DFT results

Rb2PtS2 in Immm, start: r²SCAN / G0W0 from r2SCAN / minimum direct G0W0 band gap (r2SCAN starting point) 3.26 eV / minimum direct gap minus fundamental gap from G0W0 on top of r2SCAN 0.49 eV
TlMnO2 in C2/m / r2SCAN+U+rVV10 / net spin moment 0.0 μ_B/atom
Nb3Fe3Be2B in P-62m / DFT-r2SCAN / density 7.45 g/cm3 / energy relative to competing phases 72 meV atom⁻¹ / crystal binding energy relative to isolated atoms 5.47 eV per atom / electronic density of states at the Fermi level N(E<sub>F</sub>) 0.44 per eV per atom
HfZr<sub>2</sub>I<sub>6</sub> in P2<sub>1</sub>/m, No. 11 / r2SCAN+rVV10 / density 6.39 g/cm3 / energy relative to competing phases 20 meV atom⁻¹ / crystal binding energy relative to isolated atoms 4.02 eV per atom
molybdenum trifluoride (MoF<sub>3</sub>) in R-3c, No. 167 / DFT-r2SCAN / mean atomic volume 14 A^3/atom; vs expt.: volume 14.10 Å³/atom (diffraction)
MgFeMo2O8 in C2/c / r2SCAN+U / formation enthalpy -2.1 eV per atom
NaGaSe2 in Pna21 / DFT-PBE / calculated bandgap energy 1.8 eV
Li<sub>2</sub>Ti<sub>6</sub>H<sub>7</sub> in Fm-3m, No. 225 / DFT-r2SCAN / net spin moment 0.2 μ_B/atom
RbCoO<sub>2</sub> in P4/nmm, No. 129 / PBE0 / bandgap calculated with the PBE0 hybrid functional 4.08 eV
davemaoite (calcium metasilicate) in Pm-3m, No. 221 / r2SCAN0 / calculated bandgap energy 7.5 eV
NH4HPCl3 in P-1 / r2SCAN+D4 / density 1.71 g/cm3
CaLaTi<sub>2</sub>O<sub>6</sub> in R32, No. 155 / PBEsol+DMFT at 600 K / magnetic-ion contribution to the states at the poorer edge of the DMFT gap (0 if there is no gap or a wide band sets it) 0.0 %
double perovskite Sr<sub>2</sub>CaIrO<sub>6</sub> / DFT-r2SCAN / formation enthalpy -2.4 eV per atom
Cs<sub>3</sub>Pb<sub>2</sub>F<sub>9</sub> in R3m, No. 160 / DFT-HSE06 / calculated lowest direct bandgap 2.94 eV
URhPtGaSi in P4/nmm, No. 129 / DFT-r2SCAN / mean atomic volume 18 A^3/atom
NpPuAs<sub>3</sub>Te in P2<sub>1</sub>/m, No. 11 / DFT-r2SCAN / mean atomic volume 24 A^3/atom
ullmannite-type IrSbSe / DFT-r2SCAN / mean atomic volume 20 A^3/atom
ordered Cs<sub>0.5</sub>Rb<sub>1.5</sub>S in P2<sub>1</sub>/m, No. 11 / r2SCAN+rVV10 / net spin moment 0.0 μ_B/atom
Mg<sub>2</sub>BN<sub>2</sub>F in Imm2, No. 44 / DFT-r2SCAN / shear modulus of elasticity 27 GPa / tensile modulus 73 GPa
NiMnCr<sub>2</sub>O<sub>6</sub> in R3, No. 146 / r2SCAN+U / density 5.42 g/cm3 / energy relative to competing phases 24 meV atom⁻¹
monoclinic silver carbonate / DFT-r2SCAN / density 6.10 g/cm3 / energy relative to competing phases -83 meV atom⁻¹ / crystal binding energy relative to isolated atoms 4.50 eV per atom; vs expt.: density 6.1 g/cm³
lithium metaarsenate (LiAsO<sub>3</sub>) in C2/c, No. 15 / r2SCAN+D4 / net spin moment 0.0 μ_B/atom
Ag<sub>2</sub>BiTeI<sub>3</sub> in Amm2, No. 38 / r2SCAN+D4 / formation enthalpy -0.3 eV per atom
TlCuSe in P4/nmm, No. 129 / DFT-HSE06 / formation enthalpy -0.4 eV per atom; vs expt.: formation enthalpy -81.37 kJ/mol (298 K, EMF of cells with a Cu+ solid electrolyte)
half-Heusler LiInSn in F-43m / HSE06 with spin-orbit coupling / E<sub>g</sub>(HSE06) − E<sub>g</sub>(HSE06+SOC) 0.12 eV
InBe₂AgTe₄ in I4̄2m / r2SCAN+rVV10 / mean atomic volume 28 A^3/atom
Be<sub>7</sub>P<sub>2</sub>Se<sub>4</sub> in P-4m2, No. 115 / DFT-r2SCAN / mean atomic volume 16 A^3/atom
Gd<sub>2</sub>Be<sub>2</sub>O<sub>5</sub> in C2/c, No. 15 / DFT-r2SCAN / formation enthalpy -3.3 eV per atom
BeB<sub>2</sub>O<sub>4</sub> in I-42d, No. 122 / DFT-PBE / density 3.35 g/cm3 / crystal binding energy relative to isolated atoms 6.46 eV per atom
LuHfTaO<sub>6</sub> in Pna2<sub>1</sub>, No. 33 / GW (G0W0 from r2SCAN) / calculated bandgap energy 6.4 eV
USi2B2 in I4/mmm / DFT-r2SCAN / calculated bandgap energy 0.0 eV
BeWO4 in P21/c / DFT-r2SCAN / formation enthalpy -2.5 eV per atom